First-principles data

At the DFT-LDA level, ZnNi3Si (space group Pm-3m, No. 221) shows a density of states within about 0.2 eV of the Fermi level of 0.527 states/eV per atom, an elastic constant C11 of 341.2 GPa, an elastic constant C12 of 27.65 GPa and an elastic constant C44 of -22.80 GPa.

According to LDA (VWN), 1T-iridium ditelluride has a density of states within about 0.2 eV of the Fermi level of 0.577 states/eV per atom and a mean Fermi velocity of 5.999 10⁵ m/s.

According to SevenNet-0 (machine-learned potential), CrNbMoN3 (space group Imm2, No. 44) has a lowest optical phonon at the zone centre (negative if imaginary) of 67.92 cm⁻¹.

According to MACE-MPA-0 (machine-learned potential), Mn4CaEuP4 (space group P2/m, No. 10) (remark: without LO-TO splitting) has a highest zone-center phonon frequency of 330 cm⁻¹.

According to GGA-PBEsol, Ti2LaKO6 (space group Pmm2, No. 25) (remark: doubtful) has a mean electron effective mass of 0.60 electron masses.

According to MACE-MPA-0 (machine-learned potential), PtSn2TiSe8 (space group C2/m, No. 12) has a volume of 25.9 Å³ per atom.

According to GGA-PBEsol, a sheet of GeSc2Te4 has an ionization potential of 5.29 eV.

At the WC level, a 2D slab of VHf2Se6 (in-plane εxx = εyy = -1%) shows a net magnetic moment of 0.13 μB per atom.

According to HSE, ordered Ga0.4Al0.6P (space group I-4m2, No. 119) (pressure: 3 GPa) has a theoretical band gap of 2.23 eV.

At the HSEsol level, Ti2ZrPb3O9 (space group Cm, No. 8) shows a theoretical smallest direct gap of 3.841 eV.

At the MACE-MPA-0 (machine-learned potential) level, InGa2Al3N6 (space group P3m1) (-2.4% biaxial strain in the (11-20) plane, other dimensions held) shows an energy relative to the unstrained cell of 16.98 meV/atom and a mean in-plane stress, positive in tension of -9.973 GPa.

At the GGA-PBE level, Sn2PbSi (space group R3m) shows a density of states within about 0.2 eV of the Fermi level of 0.120 states/eV per atom.

At the GGA-PBE level, PdNi3 (space group Pm-3m, No. 221) (using the PdPt3 cell parameters) shows a net magnetic moment of 0.69 μB per atom. In the lab, unstrained Ni0.75Pd0.25 (alloy, Fm-3m) shows a saturation moment per atom of 0.59 μB.

At the GGA-PBE level, MoCrN2 (space group P-3m1, No. 164) (remark: doubtful) shows a lowest optical phonon at the zone centre (negative if imaginary) of 171.8 cm⁻¹.

According to GGA-PBEsol, ordered Cs0.5Rb2.5AuGe4 (space group Pmm2, No. 25) (under biaxial strain of -0.8% in the (001) plane) has a longest distance from Cs to its first shell of neighbours of 3.974 Å and a strain normal to the (001) plane of 0.197 %.

According to CHGNet 0.3.0 (machine-learned potential), ordered In0.5Ga0.5As0.5Sb0.5 (space group P3m1, No. 156) has a volume of 29.8 Å³ per atom.